In4BiSb3 (space group I4mm) (at 1 GPa) was studied in r2SCAN meta-GGA, where its lowest Γ-point phonon frequency excluding acoustic modes (imaginary reported as negative) equals 34.10 cm⁻¹.
cubic PdGe (space group P2_13, cubic) (at 5 GPa) was studied in optB88-vdW, where its lowest Γ-point phonon frequency excluding acoustic modes (imaginary reported as negative) equals 65.18 cm⁻¹.
Within r2SCAN meta-GGA, rhombohedral Hf3Al2B4 (space group R32, rhombohedral) (+0.8% uniaxial strain along [1-100]) is found to have a lowest Γ-point phonon frequency excluding acoustic modes (imaginary reported as negative) of 113.5 cm⁻¹.
monoclinic MgCu2GeSe3Te (space group Cm, monoclinic) (on the lattice of MgCu2SiSe3Te) was studied in r2SCAN meta-GGA, where its lowest Γ-point phonon frequency excluding acoustic modes (imaginary reported as negative) equals 51.85 cm⁻¹.
Within r2SCAN meta-GGA, rock-salt GaN (space group Fm-3m, cubic) (-3% biaxial strain in the (111) plane) is found to have a lowest Γ-point phonon frequency excluding acoustic modes (imaginary reported as negative) of 315.5 cm⁻¹.
orthorhombic Na2PbSb2 (space group Ibam, orthorhombic) was studied in DFT (PBEsol), where its lowest Γ-point phonon frequency excluding acoustic modes (imaginary reported as negative) equals 14.74 cm⁻¹.
hexagonal VWRuC (space group P-6m2, hexagonal) was studied in DFT (PBEsol), where its lowest Γ-point phonon frequency excluding acoustic modes (imaginary reported as negative) equals 56.26 cm⁻¹, its phonon-induced electrical resistivity parallel to the basal plane at 300 K equals 29.44 micro-ohm cm, its ρc (phonon-limited, 300 K) equals 34.99 micro-ohm cm, its λ equals 0.648 and its average distance an electron travels between collisions at 300 K equals 3.374 nm.
Within DFT (PBEsol), trigonal ordered Ba0.5Ca0.5CuAg (space group P-3m1, trigonal) is found to have a lowest Γ-point phonon frequency excluding acoustic modes (imaginary reported as negative) of 60.81 cm⁻¹.
FeCuN (space group P4/nmm) (at 8 GPa) was studied in HSE06 hybrid DFT, where its lowest Γ-point phonon frequency excluding acoustic modes (imaginary reported as negative) equals 87.09 cm⁻¹.
orthorhombic Cd5Hg2S6Se (space group Imm2, orthorhombic) (-2% uniaxial strain along [100]) was studied in PET-OMat-S (machine-learned potential), where its lowest Γ-point phonon frequency excluding acoustic modes (imaginary reported as negative) equals 21.35 cm⁻¹.
Within r2SCAN meta-GGA, half-Heusler TiCoSb (-2% uniaxial strain along [110]) is found to have a lowest Γ-point phonon frequency excluding acoustic modes (imaginary reported as negative) of 234.6 cm⁻¹, a lattice thermal conductivity at 300 K, averaged over x, y and z of 25.98 W/(m K) and a directionally averaged lattice thermal conductivity at 300 K without isotope scattering of 26.71 W/(m K). Experimentally, unstrained TiCoSb (F-43m) has a thermal conductivity of 12 W/(m K) (300 K).
Within MACE-MPA-0 (machine-learned potential), orthorhombic Hf2Pb (space group Cmcm, orthorhombic) (on the lattice of Ti2Pb) is found to have a lowest Γ-point phonon frequency excluding acoustic modes (imaginary reported as negative) of 64.28 cm⁻¹.
Within rev-vdW-DF2, InS (space group R-3m) (-2% biaxial strain in the (0001) plane) is found to have a lowest Γ-point phonon frequency excluding acoustic modes (imaginary reported as negative) of 45.42 cm⁻¹.
Within r2SCAN meta-GGA, hexagonal β-CuCNS (-1% biaxial strain in the (10-10) plane) is found to have a lowest Γ-point phonon frequency excluding acoustic modes (imaginary reported as negative) of 19.32 cm⁻¹, an average high-frequency dielectric constant of 4.607 and a long-wavelength refractive index n∞ averaged over polarisation directions of 2.147.
tetragonal BaGaSiF (space group P4/nmm, tetragonal) (on the lattice of BaAlSiF) was studied in HSE06 hybrid DFT (remark: doubtful: a control may not isolate what it is meant to, or may not be quite as described), where its lowest Γ-point phonon frequency excluding acoustic modes (imaginary reported as negative) equals -106.3 cm⁻¹.
K2CdSiS3Te (space group Cm) was studied in r2SCAN meta-GGA, where its lowest Γ-point phonon frequency excluding acoustic modes (imaginary reported as negative) equals 43.25 cm⁻¹.
orthorhombic ordered W0.25Mo0.75Te2 (space group Imm2, orthorhombic) (+3% biaxial strain in the (010) plane) was studied in rVV10, where its lowest Γ-point phonon frequency excluding acoustic modes (imaginary reported as negative) equals 21.64 cm⁻¹.
Within HSE06 hybrid DFT, orthorhombic Ta3Ru (space group Immm, orthorhombic) is found to have a lowest Γ-point phonon frequency excluding acoustic modes (imaginary reported as negative) of 130.2 cm⁻¹.
monoclinic YAlO3 (space group P2_1/m, monoclinic) was studied in DFT (PBEsol), where its lowest Γ-point phonon frequency excluding acoustic modes (imaginary reported as negative) equals 91.22 cm⁻¹, its average high-frequency dielectric constant equals 3.365 and its long-wavelength refractive index n∞ averaged over polarisation directions equals 1.834. As measured, YAlO3 (Pnma) has a refractive index of 1.95 (298 K, Ce-activated). As measured, YAlO3 (orthorhombic distorted perovskite (Pbnm), Pnma) has an electronic permittivity of 3.625 (single crystal, along b, 300 K, spectroscopic ellipsometry).
orthorhombic FeSeS (space group Pmn2_1, orthorhombic) (+1.5% shear strain between [010] and [001]) was studied in DFT (PBEsol), where its lowest Γ-point phonon frequency excluding acoustic modes (imaginary reported as negative) equals 164.4 cm⁻¹, its lattice thermal conductivity at 300 K, averaged over x, y and z equals 30.02 W/(m K) and its directionally averaged lattice thermal conductivity at 300 K without isotope scattering equals 33.53 W/(m K).
Within HSE06 hybrid DFT, tetragonal ZrGeSb (space group P4/nmm, tetragonal) (+2% uniaxial strain along [001]) is found to have a lowest Γ-point phonon frequency excluding acoustic modes (imaginary reported as negative) of 98.31 cm⁻¹.
Within PET-OMat-S (machine-learned potential), ScW (space group P4/nmm) is found to have a lowest Γ-point phonon frequency excluding acoustic modes (imaginary reported as negative) of 113.7 cm⁻¹.
Within HSE06 hybrid DFT, cubic TiRu3C (space group Pm-3m, cubic) is found to have a lowest Γ-point phonon frequency excluding acoustic modes (imaginary reported as negative) of 103.2 cm⁻¹.
hexagonal ordered Sc2In0.5Al0.5 (space group P-6m2, hexagonal) was studied in DFT (PBEsol), where its lowest Γ-point phonon frequency excluding acoustic modes (imaginary reported as negative) equals 77.33 cm⁻¹.